Computed values

Formula; Symmetry; Theory; E_f [eV per atom]; measured
orthorhombic Li2BaAgCuSe3; Cmcm; r²SCAN; -1.15; -
Li2MgPb; F-43m; GGA-PBEsol; -0.29; -
hexagonal lithium calcium silicide LiCaSi; P-6m2; r2SCAN+rVV10; -0.38; -
triclinic ZrO2SCl4; P-1; r2SCAN+rVV10; -1.75; -
MoSi2-type Zr2Cu; -; r²SCAN; -0.13; formation enthalpy = -33 kJ/mol (by calorimetry)
cubic ZrTaTcOs intermetallic; F-43m; r²SCAN; -0.58; -
orthorhombic hafnium molybdenum boride HfMoB2; Amm2; r²SCAN; -0.77; -
LaPt3Si; P4mm; r²SCAN; -1.17; -
triclinic calcium mercury chloride CaHgCl4; P-1; r2SCAN+rVV10; -1.78; -
orthorhombic Ac3Si3F2; Cmcm; r2SCAN+rVV10; -1.99; -
monoclinic palladium phosphide PdP4; P21/c; r²SCAN; -0.25; -
Tl8V2O9; P-3; r2SCAN+rVV10; -1.40; -